Calculated properties

crystal & symmetry & case & experiment & functional & result \\
\hline
Mn₂SO₄F₂ & C2/c, No. 15 & - & - & PBE+U & heat of formation -2.3 eV per atom \\
HgSnAsBi & R3m, No. 160 & under an applied pressure of 4 GPa & - & optB88-vdW & electronic density of states near the Fermi level (within about 0.2 eV) 0.360 states/eV per atom \\
Pd & - & - & shear modulus 48.3 GPa, Young's modulus 123 GPa (polycrystal, 293 K), C11 227.1 GPa (single crystal, 300 K), C12 176 GPa (single crystal, 300 K) & GGA-PBE & electronic density of states near the Fermi level (within about 0.2 eV) 2.228 states/eV per atom; mean Fermi speed 2.755 10⁵ m/s; arithmetic mean of the Voigt and Reuss shear moduli 45.98 GPa; VRH Young's modulus 126.4 GPa; single-crystal elastic constant C11 200.6 GPa; single-crystal elastic constant C12 150.8 GPa \\
Li2NbOsO6 & R3 & -0.8% biaxial strain in the (0001) plane & - & GGA-PBE & net magnetization 0.2 μB/atom \\
ZrTaPd₂Si₄ & Pm, No. 6 & - & - & GGA-PBEsol & volume 16 Å³ per atom \\
CoNi4Si10 & R-3m & -1.5% uniaxial strain along [0001] & - & LDA & electronic density of states near the Fermi level (within about 0.4 eV) 0.219 states/eV per atom; E_strain 2.311 meV atom⁻¹; axial stress under uniaxial loading (tensile positive) -4.099 GPa \\
SnHf₃O₈ & P3m1, No. 156 & +1.6% biaxial strain in (0001), no Poisson relaxation & - & LDA & mean distance to the closest neighbouring atom 1.936 Å; shortest Hf nearest-neighbour distance 1.926 Å; longest center-to-vertex distance in the Hf coordination polyhedron 1.945 Å \\
Sc₂Pt₈GaSb & R3m, No. 160 & under an applied pressure of 12 GPa & - & GGA-PBEsol & relative volume variation -6.098 % \\
W2Ag & Cmmm & - & - & r²SCAN & volume 16 Å³ per atom \\
BaCd₂CSe & P3m1, No. 156 & (0001) biaxial strain, ε = -1% & - & PET-MAD-S 1.6+D3(BJ) (machine-learned potential) & volume 23 Å³ per atom \\
Al₂NP & P3m1, No. 156 & +2% biaxial strain in (0001), no Poisson relaxation & - & HSE & theoretical minimum direct band gap 0.316 eV \\
Zr₂PtNiSi₄ & Pm, No. 6 & +2% biaxial strain in (001), no Poisson relaxation & - & GGA-PBE & electronic density of states near the Fermi level (within about 0.2 eV) 0.320 states/eV per atom; E_strain 12.36 meV atom⁻¹; mean biaxial stress (tension positive) 6.162 GPa \\